DFT results

CoNi$_3$S$_4$ in P$\bar{4}$3m by SOGGA => net spin moment 0.17 μ_B/atom
TaCo$_2$ in Fd$\bar{3}$m, +1.5% biaxial strain parallel to (001), zero out-of-plane strain by hybrid DFT (HSE06) => net spin moment 1.45 μ_B/atom
Na$_2$Li$_2$HfS$_2$O$_2$ in C2/m by SCAN (remark: doubtful: it includes the strain energy of another functional's geometry) => enthalpy of formation -2.05 eV per atom
RbLiGeF$_6$ in P312, biaxial ε$_∥$ = +2%, (11$\bar{2}$0) plane by hybrid DFT (HSE06) => a 5.252 Å, cell parameter along the c axis 6.201 Å, volumetric mass density 3.185 g/cm3, ⟨d$_{NN}$⟩ 1.949 Å, shortest Li–neighbor distance in the first coordination shell 2.029 Å, longest Li–X distance (X = first-shell neighbor) 2.085 Å
Fe$_6$AlSn in P4/mmm by DFT (r2SCAN) => net spin moment 1.79 μ_B/atom
Mn$_2$GeBr$_6$ in C2/m by rVV10 => net spin moment 1.11 μ_B/atom
Ta$_3$Ir$_4$Ti in P4/mmm by DFT (r2SCAN) => enthalpy of formation -0.73 eV per atom
orthorhombic BaSi2 in Pnma, +0.75% biaxial strain in the (010) plane by DFT (PBEsol) => average electron effective mass 0.34 mₑ
C4I2F6Te in C2/c by SevenNet-0+D3(BJ) (machine-learned potential) => average volume per atom 20.5 Å^3/atom
Li$_{10}$Zn$_4$O$_9$ in P4$_2$/nmc by r²SCAN+D3(BJ)-ATM => hole effective mass m$_h$* harmonically averaged over directions 2.062 mₑ
C$_{20}$H$_{19}$NO$_4$ in P$\bar{1}$, biaxial ε$_∥$ = -1.2%, (010) plane by DFT (LDA) (remark: doubtful) => hole effective mass m$_h$* harmonically averaged over directions 4.106 mₑ
Y$_3$AgO in P4/mbm, in the unit cell of Y$_3$CuO by hybrid DFT (HSE06) => density of states N(E) averaged over approximately E$_F$ ± 0.2 eV 0.522 states/eV per atom
InAlAs$_2$ in P3m1, biaxial ε$_∥$ = -3%, (11$\bar{2}$0) plane by hybrid DFT (HSE06) => calculated E$_g$^dir 1.521 eV, strain-induced change in total energy 19.29 meV/atom, average in-plane normal stress (+ tensile, − compressive) -3.994 GPa
C$_4$H$_3$BrN$_2$ in P2$_1$/c, at p = 1 GPa by HSE06+D3(BJ) => average volume per atom 11.4 Å^3/atom; vs measured: C4H3BrN2 (P21/c) at ambient pressure: volume = 12.61 Å³/atom (193 K, diffraction)
LiCo2IO6 in R3, -0.75% biaxial strain in the (10-10) plane by DFT (PBEsol) => calculated E$_g$^dir 0.576 eV
Ga$_2$SiO$_5$ in Cmcm by DFT (PBEsol) => enthalpy of formation -2.23 eV per atom
In$_2$AlP$_3$ in C2/m, +2.25% biaxial strain parallel to (001), zero out-of-plane strain by DFT (LDA) => calculated E$_g$ 0.00 eV
Cr$_5$Ir in P4/mmm, biaxial ε$_∥$ = -3%, (100) plane by DFT (PBEsol) => net spin moment 0.00 μ_B/atom
LaFI$_2$ in P6$_3$/mmc by r²SCAN+D3(BJ) => average electron effective mass 1.26 mₑ
NaCdPbSb in F$\bar{4}$3m by MACE-MPA-0 (machine-learned potential) => C$_{11}$ 28.76 GPa, C$_{12}$ 30.69 GPa, C$_{44}$ 11.36 GPa
HfSnS$_2$Se$_2$ in P2/m by r²SCAN+D3(BJ) => volumetric mass density 5.864 g/cm3, ⟨d$_{NN}$⟩ 2.599 Å, a 6.097 Å, lattice constant b 3.698 Å, cell parameter along the c axis 6.531 Å, lattice parameter β (conventional cell) 93.03 °
Pd$_3$Fe$_7$ in C2/m, without spin polarization by MVS => calculated E$_g$ 0.00 eV
MgZn5S4Se2 in P3m1, at 2 GPa by GW (G0W0@HSE06) => calculated E$_g$ 3.39 eV
MgHgZn2TeSe3 in Cm, -3% biaxial strain in the (001) plane by DFT (PBEsol) => average electron effective mass 0.09 mₑ
rutile germanium(IV) oxide in P4$_2$/mnm by DFT (r2SCAN) => polycrystalline shear modulus in the Voigt-Reuss-Hill approximation 151.9 GPa, Hill Young's modulus E$_H$ 380.1 GPa, C$_{11}$ 341.8 GPa, C$_{12}$ 188.2 GPa, C$_{13}$ 177.2 GPa; vs measured: shear modulus = 150.8 GPa (rutile structure, 298 K, isotropic average), Young's modulus = 378 GPa (tetragonal, isotropic average), C11 = 337.2 GPa (rutile structure, 298 K), C12 = 188.2 GPa (single crystal, ultrasonics), C13 = 187.4 GPa (rutile structure, 298 K)
BaZnMnO$_4$ in Fmm2 by DFT (r2SCAN) => net spin moment 0.00 μ_B/atom
Y$_2$Ga$_3$ in Cmcm by PET-OMat-S (machine-learned potential) => B$_0$ 67 GPa
Ti$_3$ZrO in Pm$\bar{3}$m by vdW-DF2 => enthalpy of formation -1.13 eV per atom
MgCu2SiSSe3 in P1, P1 order with 67% unlike pairs by r²SCAN+D4 => average volume per atom 20.8 Å^3/atom
SnMoS2Se2 in Pm, at 2 GPa by BEEF-vdW => density of states N(E) averaged over approximately E$_F$ ± 0.2 eV 0.355 states/eV per atom
RbCrTeO$_6$ in P312, at p = 5 GPa by DFT (PBEsol) => maximum local spin moment 0.974 Bohr magnetons
CO2 in Pbcn, -2.25% biaxial strain in the (100) plane by HSE06+D3 => a 4.940 Å, lattice constant b 6.274 Å, cell parameter along the c axis 5.804 Å, volumetric mass density 1.625 g/cm3, ⟨d$_{NN}$⟩ 1.162 Å, shortest C–neighbor distance in the first coordination shell 1.162 Å; vs measured: unstrained CO2 (solid, Pa-3): density = 1530 kg/m³ (194 K)